DFT results

Compound	Space group	System	experiment	Method	Volume per atom [Å3/atom]
cubic perovskite strontium hafnium oxide	-	-	-	DFT-LDA	13
15R-carborundum	-	-1.2% biaxial strain in the (0001) plane	unstrained SiC (P3m1): volume = 10.34 Å³/atom (diffraction)	revTPSS	10
TiTaSe2Te2	Pm	-	-	MACE-MPA-0 (machine-learned potential)	28
B20 RuGe	#198	+1.5% biaxial strain in the (001) plane	-	GGA-PBEsol	14